MgZn2S2Se (P3m1)
functional: PW91
remark: doubtful: it includes the strain energy of another functional's geometry
formation energy: -0.97 eV/atom

LaVGe3 (P63/mmc)
functional: r²SCAN
lattice constant a: 6.264 Å
lattice constant c: 5.673 Å
experimental value: a = 6.259, c = 5.699 Å (polycrystal, powder X-ray diffraction)

scheelite-type RbTcO4 (I4_1/a), (001) surface plane, thickness t = 6.5 Å
functional: GGA-PBEsol
calculated smallest direct gap: 3.648 eV

TiAsCl (P3m1), sheet, 2 layers
functional: r²SCAN+rVV10
remark: doubtful
ionization energy: 5.22 eV

Ge2SiN4 (Imma), neutral Ge on the Si site (Ge_Si), 28-atom cell, μ_i = μ_i(pure element)
functional: GGA-PBE
formation energy: 2.53 eV

ZnTe (Imm2), neutral vacant Zn site (Va_Zn), -3% biaxial (110) strain, 32-atom supercell, Te-rich conditions
functional: GGA-PBE
formation energy: 1.16 eV

SiO2 (C2)
functional: HSE06@PBE
calculated widest gap near the Fermi level: 7.473 eV
calculated gap between filled and empty levels: 7.473 eV
experimental value: SiO2 (phase not stated): band gap = 9.0 eV (300 K)

Ge3C (P6_3mc), neutral vacant Ge site (Va_Ge) (next to 1 C), 32-atom simulation cell, Ge-rich chemical potentials
functional: AM05
remark: doubtful: it includes the strain energy of another functional's geometry
formation energy: -0.07 eV

ordered AlP0.6As0.4 (Imm2), (100) surface plane, thickness t = 3.9 Å
functional: PBE+D3(BJ)
electron affinity: 3.58 eV

Ni, (0001) film, about 12 Å thick, with Cu for the outermost Ni
functional: GGA-PBEsol
net magnetic moment: 0.34 μB/atom

zircon-type HfSiO4, (110) surface plane, thickness t = 9.4 Å
functional: GGA-PBEsol
remark: doubtful: it includes the strain energy of another functional's geometry
surface energy: 1.40 J/m2

MoSn2 (P6222), (0001) surface, 12.3 Å film
functional: optB88-vdW
remark: doubtful: it includes the strain energy of another functional's geometry
surface energy: 1.15 J/m2